| crystal | symmetry | system | experimental value | functional | remark | result |
|---|---|---|---|---|---|---|
| bixbyite In2O3 | Ia-3 | Mo on In's site, site 24d at 0.28 0 0.25, in the growth that favours it most | - | r2SCAN with HSE06 band edges | further charges may be stable | formation energy E_f of the defect with charge +3 for a Fermi level at the top of the valence band -6.62 eV; formation energy E_f of the defect with charge +2 for a Fermi level at the top of the valence band -4.86 eV |
| (111) Sr₂SnGeTe₄ surface | No. 10 | terminated by Sr₂SnGeTe₄ over Sr₂SnGeTe₄ | - | r2SCAN+rVV10 | - | outward relaxation of surface Sn atoms relative to the slab center -0.12 Å; outward relaxation of surface Ge atoms relative to the slab center -0.29 Å |
| lanthanum yttrium oxide La₃YO₆ | No. 206 | point defect Hᵢ, Δμ at the growth limit of lowest defect ΔHf | - | r2SCAN with HSE06 band edges | further charges may be stable | defect formation energy at mid-gap 0.39 eV |
| CoP₂ (cobalt diphosphide) | No. 14 | point defect S(P), at (0.34, 0.63, 0.13) on a 4e lattice site | - | r2SCAN with HSE06 band edges | - | (0/+) level relative to the valence band maximum 0.75 eV; (0/+) level's depth below the conduction band minimum 0.02 eV |
| Ag3NbSe2S2 | Cmm2 | interstitial H | - | r2SCAN+rVV10 with HSE06 band edges | - | unpaired electron number in the q = +1 state 0.00; unpaired electron number in the q = 0 state 1; unpaired electron number in the q = -1 state 0.00 |
| ordered In₀.₁₂₅Ga₀.₈₇₅As | No. 216 | point defect As(In), Δμ at the growth limit of lowest defect ΔHf | - | r2SCAN with HSE06 band edges | further charges may be stable | formation energy E_f of the defect with charge +2 for a Fermi level at the top of the valence band 0.02 eV; formation energy E_f of the defect with charge +1 for a Fermi level at the top of the valence band 0.45 eV |
| α-tellurium dioxide | - | point defect Teᵢ | - | DD-RSH-CAM | From another starting structure this defect rearranged the whole cell, so a lower form exists, its energies are upper limits, and its levels may be wrong | (2+/4+) level relative to the valence band maximum 2.30 eV; (2+/4+) level's depth below the conduction band minimum 2.60 eV; (0/2+) level relative to the valence band maximum 3.36 eV; (0/2+) level's depth below the conduction band minimum 1.55 eV; (2−/0) level relative to the valence band maximum 3.62 eV; (2−/0) level's depth below the conduction band minimum 1.29 eV |
| delta-vanadium mononitride | - | - | volume = 8.77 Å³/atom (diffraction) | DFT (r2SCAN) | - | volume per atom 8.9 Å³ per atom |
| (101) stannite copper iron tin sulfide surface | - | terminated by a half-occupied layer of Sn over S, from the bulk band edges | - | DFT (r2SCAN) | - | E_vac − E_CBM 4.78 eV |
| gold niobium telluride Au₃NbTe₄ | No. 215 | point defect Co(Nb), Δμ at the growth limit of lowest defect ΔHf | - | r2SCAN+rVV10 with HSE06 band edges | - | defect formation energy at mid-gap 1.60 eV |
| (120) SrB₂S₄ surface | No. 14 | terminated by 2 S over SrS, from the bulk band edges | - | hybrid DFT (HSE06) | - | VBM depth below vacuum 6.02 eV |
| Gd₂Cu₂In intermetallic | No. 127 | (100) facet, terminated by Gd over Cu | - | DFT (r2SCAN) | - | local moment on the gadolinium atoms nearest the surface 7.22 μB |